* As$_{4}$HgIn$_{4}$Se (space group #160): PET-OMat-S (machine-learned potential) bulk modulus B$_{0}$ 47 GPa
* Co$_{2}$IrNb (space group #123), under biaxial strain of -0.8% in the (110) plane: r2SCAN+rVV10 cell volume per atom 12.8 Å^3/atom
* OTa (space group #166), under 4 GPa pressure: HISS (remark: without LO-TO splitting) maximum zone-center phonon frequency (no LO-TO splitting) 429 cm-1
* GeMg$_{6}$O$_{8}$ (space group #225), under biaxial strain of -1.5% in the (001) plane: PET-OMAD-S (machine-learned potential) energy relative to the unstrained structure 4.173 meV per atom, direction-averaged in-plane stress σ$_{ip}$ (positive for tension) -4.644 GPa
* BaPtZn (space group #187): BLYP cell volume per atom 28.2 Å^3/atom
* Al$_{2}$Cu$_{2}$SeTe$_{3}$ (space group #5): PET-MAD-S 1.6 (machine-learned potential) cell volume per atom 25.9 Å^3/atom
* AgAlGa$_{2}$La (space group #44): r2SCAN electron-phonon coupling constant λ 0.309, electron mean free path at 300 K 10.90 nm
* Cu$_{2}$InN (space group #166): LDA (remark: doubtful: it includes the strain energy of another functional's geometry) ΔH$_{f}$ 0.43 eV/atom
* Au$_{2}$Zn (space group #36): r2SCAN DOS within ~0.2 eV of E$_{F}$ 0.268 states/eV per atom, isotropically averaged Drude plasma energy 6.976 eV, directionally averaged resistivity–mean free path product 11.89 10⁻¹⁶ Ω m²
* CsF$_{6}$KZr (space group #149), under biaxial strain of -1.5% in the (10-10) plane: HSEsol calculated direct band gap 8.918 eV
* Al$_{3}$GaIn$_{2}$Sr$_{2}$Zn$_{2}$ (space group #5): N12 ΔH$_{f}$ -0.22 eV/atom
* LuMgPO (space group R-3m): MACE-MPA-0 (machine-learned potential) modulus of rigidity (Hill average) 55.89 GPa, polycrystalline Young's modulus (Hill) 141.0 GPa, stiffness matrix element C11 165.1 GPa, stiffness matrix element C12 76.74 GPa, stiffness matrix element C13 59.35 GPa, stiffness matrix element C33 165.6 GPa
* GeO$_{8}$Sn$_{3}$ (space group #47): PBEsol softest optical mode frequency at q = 0 (negative if unstable) 84.54 cm-1
* AgInSe$_{4}$Si (space group #82): DD-r2SCANH calculated E$_{gap}$ 2.54 eV
* GeLiZn (space group #216): PBEsol calculated E$_{gap}$ 0.00 eV
* Y3AlN (space group Pm-3m), -0.8% biaxial strain in the (111) plane: PBEsol phonon resistivity ρ$_{ph}$ perpendicular to c at T = 300 K 22.52 μΩ cm, c-axis electron-phonon resistivity at 300 K 22.78 μΩ cm, electron-phonon coupling constant λ 0.206, electron mean free path at 300 K 10.26 nm
* ClF$_{2}$Rb (space group #166): PBEsol average electronic part of the relative permittivity 2.054, long-wavelength refractive index n$_{∞}$ averaged over polarisation directions 1.433, n$_{e}$ − n$_{o}$ 0.233
* Au$_{4}$BaSr (space group #12): r2SCAN cell volume per atom 26.9 Å^3/atom
* B$_{2}$Fe (space group #166): vdW-DF-cx DOS within ~0.2 eV of E$_{F}$ 0.574 states/eV per atom
* PbS$_{2}$Zn (space group #31), under 1 GPa pressure: r2SCAN+rVV10 largest S–ligand distance in the first coordination shell 3.058 Å, relative change in volume ΔV/V$_{0}$ -4.022 %
* MgO$_{4}$Zn$_{3}$ (space group #65), under uniaxial strain of -1.2% in the [100] direction: r2SCAN largest O–ligand distance in the first coordination shell 2.168 Å, average strain perpendicular to the loading direction 0.362 %
* AlCaGa$_{3}$O$_{7}$ (space group #1): PBEsol static relative permittivity 11.6
* C$_{4}$Nb$_{2}$VW (space group #8): PBEsol softest optical mode frequency at q = 0 (negative if unstable) 136.6 cm-1, electron-phonon coupling constant λ 0.643, electron mean free path at 300 K 2.414 nm
* AuHfIn (space group #63): rSCAN DOS within ~0.2 eV of E$_{F}$ 0.371 states/eV per atom
* AlHfO$_{6}$Sr$_{2}$ (space group #225): PET-OMAD-S (machine-learned potential) bulk modulus B$_{0}$ 161 GPa
* niggliite (PtSn), under biaxial strain of -0.8% in the (11-20) plane: revTPSS cell volume per atom 20.0 Å^3/atom; vs experiment: unstrained PtSn (P63/mmc): volume 19.78 Å³/atom (diffraction)
* Ta3OsRu2Fe3Zn3 (space group Imm2): HSE06 DOS within ~0.4 eV of E$_{F}$ 0.306 states/eV per atom, spin polarization near E$_{F}$ 32.62 %, max. atomic spin moment m$_{s}$ 3.095 μ_B
* CaI$_{6}$MgV (space group #149), under biaxial strain of +2% in the (0001) plane: r2SCANh calculated E$_{gap}$ 3.58 eV
* F$_{6}$HgNa$_{3}$ (space group #146), under 16 GPa pressure: PET-MAD-S 1.6 (machine-learned potential) cell volume per atom 11.1 Å^3/atom
* InSb-I, under 3 GPa pressure: HSE06 calculated direct band gap 0.694 eV; vs experiment: InSb (zincblende, F-43m) at ambient pressure: band gap 0.18 eV (298 K)
* Mg6In2N (space group Fm-3m): r2SCAN density ρ 3.751 g/cm^3, ⟨d$_{NN}$⟩ 2.370 Å, unit-cell parameter a 8.836 Å, average nearest-neighbor distance at the 12-coordinate In site 3.124 Å
* In$_{2}$STe (space group #31): PBEsol directional harmonic mean hole mass ⟨1/m$_{h}$*⟩⁻¹ 0.467 m0, modulus of rigidity (Hill average) 17.24 GPa, polycrystalline Young's modulus (Hill) 43.12 GPa, highest phonon frequency at q = 0 for the cell used in the calculation 282.3 cm-1, Poisson's ratio (Voigt–Reuss–Hill average) 0.250, polycrystalline longitudinal elastic wave velocity v$_{l}$ 2.965 km/s